| compound | symmetry | system | functional | result | observed |
|---|---|---|---|---|---|
| HgZn2Te3 | Imm2, #44 | temperature: 600, bands: hse06, carriers: holes, doping: 19 | perturbation theory (r2SCAN) | high-frequency dielectric constant used as input to AMSET 9.4 | - |
| Föppl-structure lithium peroxide | - | - | HSEsol | calculated E_gap 4.7 eV | optical gap = 3.0 eV (powder, 295 K, UV/Vis diffuse reflectance) |
| Sr2MnS3 | Pnma, #62 | - | HSE06 | calculated smallest valence-to-conduction band separation at the same k-point 2.99 eV | - |
| Ag2HgSnTeSe3 | P1 | - | r²SCAN | shear modulus 12 GPa; Young's modulus 34 GPa | - |
| BaCr2O4 | Pmmn, #59 | - | r2SCAN+U | MFP above which phonons contribute half of κ_L at 300 K from the Boltzmann transport equation with r²SCAN+U 25.3 nm; four-phonon scattering fraction for heat-carrying modes at 300 K from the Boltzmann transport equation with r2SCAN+U 3.4 % | - |
| CaCe2N3 | C2/m, #12 | - | r²SCAN | incompressibility 123 GPa | - |
| ZnInGaO4 (indium gallium zinc oxide) | R3m, #160 | - | r²SCAN | incompressibility 181 GPa | - |
| SrZr(BO3)2 | R-3, #148 | - | r2SCAN+rVV10 | average volume per atom 12 Å3/atom | - |
| Sb2AsS2 | C2/m, #12 | - | HSE06 | calculated smallest valence-to-conduction band separation at the same k-point 0.84 eV | - |
| CdGa4P4S | R3m, #160 | - | r2SCAN+rVV10 | formation energy from the elements -0.5 eV per atom | - |
| Zr4NbN4 | I4/m, #87 | - | r²SCAN | incompressibility 236 GPa | - |
| ordered Mg0.25Cd0.5Zn0.25Te | I-4, #82 | temperature: 300, mass of: Mg, mass: 112.4 | Boltzmann equation in the hybrid HSE06, with Mg's mass set to 112.4 | ⟨κ_l⟩ (300 K, BTE, HSE06, one element assigned a different mass) 5.48 W/m-K; phonon thermal conductivity κ_ph in the best heat-conducting direction at 300 K from HSE06 Boltzmann transport, with the mass of one atomic species altered 5.61 W/m-K; phonon thermal conductivity κ_ph in the lowest-κ direction at 300 K, from the Boltzmann equation with the HSE06 hybrid functional and a modified mass for one element 5.21 W/m-K; lattice thermal conductivity anisotropy ratio κ_max/κ_min at 300 K (BTE, HSE06, one element's mass changed) 1.08; directionally averaged lattice thermal conductivity of the isotopically pure crystal at 300 K from the Boltzmann transport equation using HSE06, with an altered atomic mass for one element 5.57 W/m-K; mean relative phonon linewidth at 300 K (BTE, HSE06, one element's mass changed) 1.39 % | - |
| YInO3 (yttrium indium oxide) | R-3, #148 | - | HSE06 | phonon thermal conductivity along a at 300 K from the BTE with HSE06 force constants 11.07 W/m-K; lattice thermal conductivity along the b axis at 300 K from the Boltzmann transport equation with HSE06 11.07 W/m-K; HSE06 κ_ph(300 K) along the crystallographic c axis from the Peierls–Boltzmann equation 10.32 W/m-K; phonon mean-free-path at a normalised accumulated thermal conductivity of 0.5 at 300 K (Peierls–Boltzmann equation, HSE06) 75.3 nm; average isotopically pure lattice thermal conductivity at 300 K (BTE, HSE06) 10.83 W/m-K; τ_4ph⁻¹/τ_tot⁻¹ for heat-carrying phonons at T = 300 K (HSE06, Boltzmann equation) 3.7 % | - |
| wolframite-type scandium tantalate | - | - | BSE on r2SCAN | X-ray linear dichroism (XLD) at the oxygen K edge 2.06 Mb; energy of the first O K-edge peak below the conduction band minimum (BSE) 1.7 eV | - |
| ordered ZnSe0.8S0.2 | R3m, #160 | - | r2SCAN+rVV10 | ρ 5.14 g cm⁻³; energy above the lowest-energy combination of other phases 8 meV per atom; cohesive energy of the solid 3.08 eV per atom | - |
| stannite copper zinc germanium sulfide | - | - | HSE06 | calculated smallest valence-to-conduction band separation at the same k-point 1.64 eV; calculated E_g^SOC 1.63 eV | band gap = 2.25 eV (stannite, 300 K, direct) |
| SrLa2Se4 (211) surface | I-42d, #122 | - | r²SCAN | surface formation energy 0.7 J m-2 | - |
| K2Pb2Ge2O7 | P-3, #147 | - | r²SCAN | incompressibility 44 GPa | - |
| CaMg2As2 | P-3m1, #164 | - | Boltzmann equation in r2SCAN | coherence fraction κ_C/(κ_P + κ_C) at 300 K from r2SCAN BTE calculations 1.34 %; κ_L,max/κ_L,min at 300 K (r2SCAN, BTE) 1.23; lattice contribution to the thermal conductivity along the least conducting axis at 300 K, calculated by solving the BTE with the r²SCAN functional 5.97 W/m-K; average phonon linewidth-to-frequency ratio at 300 K from the Boltzmann transport equation with r2SCAN 1.03 %; isotropic average of the lattice thermal conductivity tensor at 300 K (Boltzmann transport, r2SCAN meta-GGA) 6.87 W/m-K; direction-averaged κ_L (r2SCAN, 300 K, 20 nm grains) 2.96 W/m-K | - |
| Ca6HfO8 | Fm-3m, #225 | - | r²SCAN | phonon thermal conductivity κ_ph in the direction where it is highest, from the Boltzmann equation with r2SCAN at 300 K 7.54 W/m-K | - |
| Y2Ni2Sn | Immm | - | r²SCAN | average volume per atom 20 Å3/atom | - |
| Sm2Rh3Ga9 | Cmcm, #63 | - | r²SCAN | ratio of the second-largest to the largest principal plasma energy 0.98; solar-weighted absorptance of a planar surface 47 %; light transmittance τ_v of a layer of thickness 10 nm under daylight illumination 16 %; plasmonic quality factor −ε_1/ε_2 at 633 nm 0.00; 633 nm reflectivity 52 %; polarization contrast in reflectance at 633 nm 1 points | - |
| HgFe2O4 (mercury ferrite) | Fd-3m, #227 | temperature: 300 | Boltzmann equation in PET-OMat, on a structure that the potential relaxed and DFT didn't | mode-averaged relative phonon linewidth ⟨Γ/ω⟩ (MLFF + BTE, 300 K) 3.38 %; relative coherence contribution to the lattice thermal conductivity at 300 K (BTE, machine-learned potential) 12.92 %; four-phonon scattering rate normalized to the total rate for heat-carrying phonons at 300 K (BTE with MLP force constants) 8.5 %; MFP below which phonons contribute 50% of κ_lat at 300 K (ML potential, BTE) 6.2 nm | - |
| Sc2PS | R-3m, #166 | - | r²SCAN | shear modulus 71 GPa; Young's modulus 173 GPa | - |